DFT results

According to PBE0@PBE, Cs3TaO8 (I-42m) has a theoretical widest band gap in the vicinity of the Fermi level of 6.202 eV and a theoretical electronic gap between occupied and empty levels of 6.202 eV.

In experiments on undoped PdSSe (alloy, Pbca), the band gap is 0.65 eV. At the HSE06 level, a neutral sulfur vacancy defect (VS) in PdSSe (Pca2_1, #29) (24 atoms/cell) shows a theoretical widest band gap in the vicinity of the Fermi level of 0.441 eV and a theoretical electronic gap between occupied and empty levels of 0.441 eV.

According to PBE+D3(BJ), a neutral phosphorus vacancy defect (VP) (site 2 of 2) in Al6NP5 (P31m, #157) (36 atoms/cell) (remark: doubtful) has a theoretical widest band gap in the vicinity of the Fermi level of 0.808 eV.

According to PBEsol, a neutral Ag interstitial in BaAg2O2 (I41/amd) (30-atom cell) has a theoretical widest band gap in the vicinity of the Fermi level of 1.081 eV and a theoretical electronic gap between occupied and empty levels of 0.000 eV.

According to HSE06@PBE, hydrogen at the oxygen position (HO) (next to 2 Ca and 2 Hf) in CaHf2O5 (Cmcm, #63) (1/20 substitution) has a theoretical widest band gap in the vicinity of the Fermi level of 5.121 eV, a theoretical electronic gap between occupied and empty levels of 0.876 eV, a net μ_spin per cell of 1 μB and a maximum site-projected spin moment of 0.119 μB.

At the PBE+D3 level, bromine at the selenium position (BrSe) (site 1 of 2) in Ga2Na2Se3 (C2/m, #12) (1/12 substitution) (remark: doubtful: the moment doesn't fit the electron count, so bands are partly filled on this k-mesh) shows a theoretical widest band gap in the vicinity of the Fermi level of 0.857 eV and a theoretical electronic gap between occupied and empty levels of 0.000 eV.

Measurements on Se (P3221) find a band gap of 1.74 eV. At the HSE06 level, trigonal Se (P3221) shows a theoretical widest band gap in the vicinity of the Fermi level of 1.151 eV and a theoretical electronic gap between occupied and empty levels of 1.151 eV.

When InP0.4As0.6 (alloy, F-43m) is measured, the band gap is 0.79 eV (film, 77 K, photoluminescence). According to HSE06, the neutral oxygen interstitial (O_i) in ordered InP0.4As0.6 (Imm2, #44) (30 atoms/cell) has a theoretical widest band gap in the vicinity of the Fermi level of 0.510 eV and a theoretical electronic gap between occupied and empty levels of 0.510 eV.

At the PBEsol level, the neutral fluorine interstitial (F_i) in ordered BaHf0.5Zr0.5O3 (P4/mmm, #123) (30 atoms/cell) shows a theoretical widest band gap in the vicinity of the Fermi level of 2.880 eV and a theoretical electronic gap between occupied and empty levels of 0.149 eV.

According to LAK, a neutral nitrogen vacancy defect (VN) (next to 1 In and 5 Sc) in InN5Sc3Y (Cm, #8) (30 atoms/cell) has a theoretical widest band gap in the vicinity of the Fermi level of 0.985 eV and a theoretical electronic gap between occupied and empty levels of 0.000 eV.

According to PBEsol, MgPb2SeTe2 (P3m1, #156) has a theoretical widest band gap in the vicinity of the Fermi level of 0.316 eV and a theoretical electronic gap between occupied and empty levels of 0.316 eV.

According to PBEsol0, Ga2S2Te (I41md) has a theoretical widest band gap in the vicinity of the Fermi level of 3.593 eV and a theoretical electronic gap between occupied and empty levels of 3.593 eV.

According to LDA, a neutral germanium vacancy defect (VGe) in ordered Ge1.5Si1.5N4 (R3, #146) (28 atoms/cell) has a theoretical widest band gap in the vicinity of the Fermi level of 2.384 eV and a theoretical electronic gap between occupied and empty levels of 0.000 eV.

Experiment gives HgS (P3221) a band gap of 2.07 eV (red). At the HSE06@PBE level, HgS (P3221) shows a theoretical widest band gap in the vicinity of the Fermi level of 2.720 eV and a theoretical electronic gap between occupied and empty levels of 2.720 eV.

At the HSE06 level, a neutral O vacancy (next to 4 Li and 1 Ti) in Li8TiO6 (P63cm) (30-atom cell) (remark: doubtful) shows a theoretical widest band gap in the vicinity of the Fermi level of 2.526 eV.

At the PBEsol level, a neutral indium antisite on the aluminum site (InAl) in AlInO3 (R3c, #161) (40 atoms/cell) shows a theoretical widest band gap in the vicinity of the Fermi level of 2.390 eV and a theoretical electronic gap between occupied and empty levels of 2.390 eV.

At the rev-vdW-DF2 level, a neutral chlorine antisite on the nitrogen site (ClN) in rhenium nitride tetrachloride (ReNCl4) (I4, #79) (24 atoms/cell) (remark: doubtful: the moment doesn't fit the electron count, so bands are partly filled on this k-mesh) shows a theoretical widest band gap in the vicinity of the Fermi level of 0.395 eV and a theoretical electronic gap between occupied and empty levels of 0.000 eV.

At the PBEsol level, a neutral germanium antisite on the silicon site (GeSi) (site 1 of 2) in ordered SnGe0.5Si1.5N4 (C2, #5) (28 atoms/cell) shows a theoretical widest band gap in the vicinity of the Fermi level of 1.599 eV and a theoretical electronic gap between occupied and empty levels of 1.599 eV.

According to HSE06, cadmium at the indium position (CdIn) in ordered Sc0.25In0.5Al0.25N (P-42m, #111) (12.5% Cd doping) has a theoretical widest band gap in the vicinity of the Fermi level of 1.519 eV, a theoretical electronic gap between occupied and empty levels of 0.454 eV, a net μ_spin per cell of 1 μB and a maximum site-projected spin moment of 0.159 μB.

At the PBE level, phosphorus at the selenium position (PSe) (next to 3 Ge) in ordered Sn0.25Ge0.75Se0.75Te0.25 (Pm, #6) (16.7% P doping) shows a theoretical widest band gap in the vicinity of the Fermi level of 0.525 eV and a theoretical electronic gap between occupied and empty levels of 0.000 eV.

At the r²SCAN level, calcite-type manganous carbonate shows a theoretical widest band gap in the vicinity of the Fermi level of 3.405 eV and a theoretical electronic gap between occupied and empty levels of 3.405 eV.

Measurements on SiC (R3m) find a band gap of 2.73 eV (24-layer polytype, the lowest indirect exciton gap, at an unstated temperature). At the LAK level, 24R-carborundum shows a theoretical widest band gap in the vicinity of the Fermi level of 2.540 eV and a theoretical electronic gap between occupied and empty levels of 2.540 eV.

At the vdW-DF-cx level, Cd2ZnS3 (Imm2) shows a theoretical widest band gap in the vicinity of the Fermi level of 1.403 eV and a theoretical electronic gap between occupied and empty levels of 1.403 eV.

Measurements on undoped Si3N4 (amorphous) find a band gap of 5.0 eV (stoichiometric). At the r²SCAN level, a neutral nitrogen vacancy defect (VN) (site 2 of 2) in β-trisilicon tetranitride (P6_3/m, #176) (42 atoms/cell) shows a theoretical widest band gap in the vicinity of the Fermi level of 2.646 eV and a theoretical electronic gap between occupied and empty levels of 0.000 eV.